First-principles data

Task: estimate the PBE result for hexagonal VNbTaN3 (P-6).
Answer: volume 10.8 Å³ per atom

Task: estimate the LDA result for monoclinic GaInPAs (Pm).
Answer: volume 23.3 Å³ per atom

Task: estimate the LDA result for Ni5Ge3 (C2/c) (+2% uniaxial strain along [001]).
Answer: volume 11.7 Å³ per atom

Task: estimate the MACE-MPA-0 (machine-learned potential) result for tetragonal PdNiCo10Fe2Mn2 (I4/mmm).
Answer: volume 11.6 Å³ per atom

Task: estimate the PBEsol result for Au4Pb2P3Sb (Cm).
Answer: volume 22.8 Å³ per atom

Q: What does PBE give for cubic Li4Tl3NaS4 (P-43m)?
A: The volume is 25.2 Å³ per atom.

Experiment gives unstrained SiO2 (Cc) a volume of 14.65 Å³/atom (diffraction).
Task: estimate the PET-OMat-S (machine-learned potential) result for monoclinic SiO2 (Cc) ([010] axis strained uniaxially by +2%).
Answer: volume 16.1 Å³ per atom

Q: What does LDA give for monoclinic GeSi3O8 (C2) ([001] axis strained uniaxially by -1%)?
A: The volume is 12.8 Å³ per atom.

Q: What does PBEsol give for tetragonal ZnSnSSe (P4/mmm)?
A: The volume is 21.0 Å³ per atom.

Task: estimate the WC result for tetragonal TaPb2ScO6 (P4/mmm).
Answer: volume 13.3 Å³ per atom

Measurements on ZrSiO4 (I41/amd) find a volume of 10.88 Å³/atom (diffraction).
Task: estimate the SevenNet-0+D3(BJ) (machine-learned potential) result for monoclinic ZrSiO4 (P2).
Answer: volume 17.0 Å³ per atom

Task: estimate the PBE result for WNb2 (P-3m1).
Answer: volume 17.3 Å³ per atom

As measured, VN (Fm-3m) has a volume of 8.82 Å³/atom (293 K, diffraction).
Task: estimate the r2SCAN result for rock salt VN.
Answer: volume 8.7 Å³ per atom

Q: What does PBEsol give for orthorhombic NbV2TiO8 (Pmmm) (at 10 gigapascals)?
A: The volume is 10.0 Å³ per atom.

Task: estimate the PBEsol result for rhombohedral Fe2BiTiO6 (R3) ((0001)-plane biaxial strain: +2%).
Answer: volume 11.4 Å³ per atom

Task: estimate the rev-vdW-DF2 result for orthorhombic InBN2 (Pmmn).
Answer: volume 11.3 Å³ per atom

Task: estimate the PBEsol result for Hg5S2Se2Te (R3m).
Answer: volume 28.7 Å³ per atom

Q: What does PBEsol give for tetragonal Zr2BaPbO6 (P4/mmm) ([100] axis strained uniaxially by +1%)?
A: The volume is 14.5 Å³ per atom.

Task: estimate the Stillinger-Weber (force field) result for orthorhombic Zn3HgSe2Te2 (Pmm2) ([100] axis strained uniaxially by +0.5%).
Answer: volume 26.8 Å³ per atom

Task: estimate the SevenNet-l3i5 (machine-learned potential) result for monoclinic HfSi3O8 (P2/m).
Answer: volume 9.1 Å³ per atom

Q: What does LDA give for trigonal Sn3HfS2Se6 (P3m1) ((0001)-plane biaxial strain: +1.6%)?
A: The volume is 24.3 Å³ per atom.

Q: What does AM05 give for cubic SnHgNa2 (F-43m)?
A: The volume is 23.8 Å³ per atom.

Task: estimate the PBEsol result for monoclinic Ge3Sn3N8 (C2).
Answer: volume 12.9 Å³ per atom

Task: estimate the PBEsol result for PbTi2C MAX phase ((0001)-plane biaxial strain: +0.75%).
Answer: volume 15.4 Å³ per atom